DFT results

Crystal & Space group & Case & expt. & Method & Remark & Result \\
\hline
orthorhombic GeSiO$_{4}$ & C222$_{1}$ & +1% biaxial strain in the (010) plane & - & PET-OMat-S (machine-learned potential) & - & cell volume per atom 16 A^3/atom \\
RbIrF6 & R-3m & on the lattice of KIrF6 & - & r2SCAN & - & mean nearest-neighbour distance 2.011 angstrom; average nearest-neighbor distance at the 12-coordinate Rb site 2.886 angstrom \\
PtNi3Si2 & P-6m2 & at 3 GPa & - & PBEsol & - & DOS within ~0.2 eV of E$_{F}$ 0.546 states/eV per atom \\
CuSc4MnSe8 & R3m & - & - & PET-OMat-S (machine-learned potential) & - & enthalpy of formation -1.2 eV per atom \\
PdTe & F-43m & - & PdTe (P63/mmc): volume 21.17 Å³/atom (diffraction) & r²SCAN-L & - & cell volume per atom 27 A^3/atom \\
tetragonal Fe2 P2 U1 & P4/nmm & under biaxial strain of +0.5% in the (001) plane & - & PBEsol+SOC & - & total magnetic moment per atom 0.0 μB/atom \\
hexagonal Y$_{3}$Pt$_{2}$Au$_{3}$ & P$\bar{6}$2m & - & - & BEEF-vdW & - & enthalpy of formation -1.0 eV per atom \\
hexagonal TiMnGaC & P$\bar{6}$m2 & - & - & r2SCAN & doubtful: it includes the strain energy of another functional's geometry & enthalpy of formation -0.5 eV per atom \\
Li2LaYS4 & I-4m2 & - & - & MACE-MPA-0 (machine-learned potential) & - & enthalpy of formation -1.8 eV per atom \\
monoclinic BiO$_{2}$ & C2/c & - & volume 13.98 Å³/atom (diffraction) & r2SCAN & - & cell volume per atom 14 A^3/atom \\
tetragonal Ca$_{3}$W$_{2}$O$_{7}$ & I4/mmm & - & - & CHGNet 0.3.0 (machine-learned potential) & - & cell volume per atom 14 A^3/atom \\
orthorhombic Sn$_{2}$CdS$_{3}$ & Cmmm & Cmmm order & - & MACE-MPA-0 (machine-learned potential) & - & polycrystalline transverse sound velocity 1.946 km/s; θ$_{D}$ from the mean sound velocity 226.5 K \\
MoMnCl5 & C2/c & - & - & r2SCAN & - & average electron effective mass 1.24 m_e \\
tetragonal UFeGa$_{5}$ & P4/mmm & +1% uniaxial strain along [110] & unstrained UFeGa5 (HoGa5Co type, P4/mmm): a = 4.261, c = 6.734 Å & PBEsol & - & unit-cell parameter a 4.217 angstrom; cell parameter along the c axis 6.573 angstrom; volumetric mass density 9.129 g/cc; mean nearest-neighbour distance 2.590 angstrom; shortest Fe–neighbor distance in the first coordination shell 2.457 angstrom; maximum first-shell bond length around iron 2.457 angstrom \\
rhombohedral Sc$_{2}$C$_{3}$N$_{6}$ & R$\bar{3}$c & - & - & HSE06 & - & cell volume per atom 14 A^3/atom \\
monoclinic TaAlSi & P2$_{1}$/m & -0.75% biaxial strain in the (010) plane & - & CHGNet 0.3.0 (machine-learned potential) & - & ΔE vs. the undeformed cell 0.450 meV atom⁻¹; mean in-plane stress σ$_{∥}$ (positive = tensile) -0.601 GPa \\
monoclinic AgCu$_{2}$AsTe$_{3}$S & Cm & - & - & PBEsol & - & cell volume per atom 25 A^3/atom \\
hexagonal LaCmBr$_{3}$Cl$_{3}$ & P$\bar{6}$ & -1.5% uniaxial strain along [11-20] & - & HSE06 & - & maximum site-projected spin moment 6.788 μB \\
CoInGe & P4/nmm & - & - & MACE-MPA-0 (machine-learned potential) & - & modulus of rigidity (Hill average) 26.12 GPa; E$_{VRH}$ 69.92 GPa; C$_{11}$ 122.2 GPa; C$_{12}$ 54.36 GPa; C$_{13}$ 44.21 GPa; C$_{33}$ 120.3 GPa \\
hexagonal Mg$_{2}$Ni & - & +2.25% shear strain between [11-20] and [1-100] & - & r2SCAN & - & calculated bandgap energy 0.0 eV \\
AlCu6 & C2/m & - & - & PBEsol & - & enthalpy of formation -0.1 eV per atom \\
NbW5Mo2 & P4/mmm & - & - & HISS & doubtful: it includes the strain energy of another functional's geometry & E − E(I4/mmm ordering) 0.461 meV atom⁻¹ \\
Sn4GeSiC2 & Pm & - & - & PBEsol & - & DOS within ~0.2 eV of E$_{F}$ 0.227 states/eV per atom \\
monoclinic WTiSn$_{2}$Se$_{8}$ & C2/m & - & - & r2SCAN & doubtful: the average over energy may be far from the value at the Fermi level itself, and can even change the other way & DOS within ~0.4 eV of E$_{F}$ 0.456 states/eV per atom \\
trigonal Y$_{3}$PtCd$_{2}$ & P$\bar{3}$m1 & - & - & HSEsol & - & DOS within ~0.2 eV of E$_{F}$ 0.460 states/eV per atom \\
rhombohedral Ti$_{2}$BiAs & R$\bar{3}$m & - & - & PET-MAD-S 1.6 (machine-learned potential) & - & bulk elastic modulus 89 GPa \\
cubic Sn$_{3}$NbN & Pm$\bar{3}$m & - & - & PBEsol & - & enthalpy of formation 0.6 eV per atom \\
tetragonal Ba$_{2}$Pt$_{4}$CuGe$_{3}$ & P$\bar{4}$m2 & - & - & r2SCAN & - & DOS within ~0.2 eV of E$_{F}$ 0.541 states/eV per atom \\
monoclinic C$_{3}$H$_{6}$N$_{2}$S & P2$_{1}$/c & at 0.5 GPa & C3H6N2S (P21/c) at ambient pressure: volume 9.55 Å³/atom (120 K, diffraction) & LDA & - & cell volume per atom 8 A^3/atom \\
Hf3Zr3CoSb2 & P-62m & - & - & PET-OMat-S (machine-learned potential) & without LO-TO splitting & highest Γ-point phonon frequency 200 cm⁻¹ \\
Al5PSb4 & I-4 & at 4.5 GPa & - & HSE06 & - & unit-cell parameter a 9.318 angstrom; cell parameter along the c axis 5.898 angstrom; volumetric mass density 4.235 g/cc; mean nearest-neighbour distance 2.475 angstrom; shortest P–neighbor distance in the first coordination shell 2.349 angstrom; maximum first-shell bond length around phosphorus 2.349 angstrom \\
Ag2InF5 & Cmcm & +1% biaxial strain in the (010) plane, other dimensions held & - & r2SCAN & - & mean nearest-neighbour distance 2.140 angstrom; shortest F–neighbor distance in the first coordination shell 2.046 angstrom; maximum first-shell bond length around fluorine 2.430 angstrom \\